Simulation summary

LaV₂BiO₆ [R32, no. 155] by PET-OMat-S (machine-learned potential) -> lowest Γ-point phonon frequency excluding acoustic modes (imaginary reported as negative) -107.7 cm⁻¹
HfWO4 [P4/mmm] by PBEsol -> cell volume per atom 10 Å³ per atom
Sr2RuNbO6 [P4/mmm], at 1.5 GPa by SevenNet-0 (machine-learned potential) -> cell volume per atom 13 Å³ per atom
rock-salt InAs [Fm-3m] by PBEsol -> cell volume per atom 23 Å³ per atom [experiment: InAs (F-43m): volume = 27.79 Å³/atom (diffraction)]
rock salt columbium carbide [Fm-3m, no. 225], -2.4% biaxial strain in the (001) plane by r2SCAN -> electronic DOS in a window of about ±0.2 eV centered on the Fermi energy 0.345 states/eV per atom, average electron speed at the Fermi level 8.490 10⁵ m/s, strain energy per atom 33.77 meV atom⁻¹, average of the two in-plane principal stresses (tension taken as positive) -20.73 GPa
Ba3HfZr2O9 [Cmmm] by PBEsol -> electron effective mass 0.47 mₑ
Zn₂PH [P-6m2, no. 187] by PBEsol -> electronic DOS in a window of about ±0.2 eV centered on the Fermi energy 0.078 states/eV per atom
α′-CoFe by SevenNet-l3i5 (machine-learned potential) -> B_0 68 GPa [experiment: bulk modulus = 188 GPa (300 K)]
Ga₅AlSbAs₅ [Pm, no. 6] by PET-OMat-S (machine-learned potential) -> lowest Γ-point phonon frequency excluding acoustic modes (imaginary reported as negative) 49.73 cm⁻¹
zinc blende ZnS [F-43m, no. 216], -1.6% uniaxial strain along [110] by r2SCAN -> cell volume per atom 19 Å³ per atom [experiment: unstrained ZnS (F-43m): volume = 19.09 Å³/atom (diffraction)]
WMoS₂Se₂ [P-6m2, no. 187] by r2SCAN (remark: doubtful: it includes the strain energy of another functional's geometry) -> ΔH_f -0.8 eV/atom
CSi₁₃ [R3, no. 146] by PBEsol -> B_0 104 GPa
GeSi₇ [C2/m, no. 12] by GFN1-xTB (tight binding) -> calculated E_g 0.3 eV
GeSb₂Se₄ [R3m, no. 160] by PET-OMAD-S (machine-learned potential) (remark: doubtful: it includes the strain energy of another functional's geometry) -> ΔH_f -0.2 eV/atom
InAuO [Pma2, no. 28] by r2SCAN+rVV10 -> electronic DOS in a window of about ±0.4 eV centered on the Fermi energy 0.154 states/eV per atom
MoReS₂Se₂ [P-6m2, no. 187], +3.6% biaxial strain in the (0001) plane, other dimensions held by PBE+D3(BJ) -> electronic DOS in a window of about ±0.2 eV centered on the Fermi energy 0.625 states/eV per atom, strain energy per atom 24.68 meV atom⁻¹, average of the two in-plane principal stresses (tension taken as positive) 5.383 GPa
SnSiGe₂ [Fmm2, no. 42], +2% biaxial strain in the (001) plane by optB88-vdW -> cell volume per atom 28 Å³ per atom
MgZnO₂ [R-3m, no. 166] by PBEsol -> cell volume per atom 10 Å³ per atom
GaAlO₃ [P2₁, no. 4], +1.5% uniaxial strain along [100] by PBE -> cell volume per atom 14 Å³ per atom
HgZnSe2 [P3m1] by LDA -> cell volume per atom 25 Å³ per atom
CoPd [P-6m2] by SevenNet-l3i5 (machine-learned potential) -> cell volume per atom 13 Å³ per atom
MgZn4SeTe4 [Imm2] by HSEsol -> calculated minimum vertical band gap 1.963 eV
LiCoP₂O₇ [P1, no. 1] by r2SCAN -> maximum atom-resolved spin moment 3.130 μB
CuBiSe₂ [Pmmn, no. 59] by PBE+D3(BJ) -> longest Bi–neighbour distance in the first coordination sphere 3.039 Å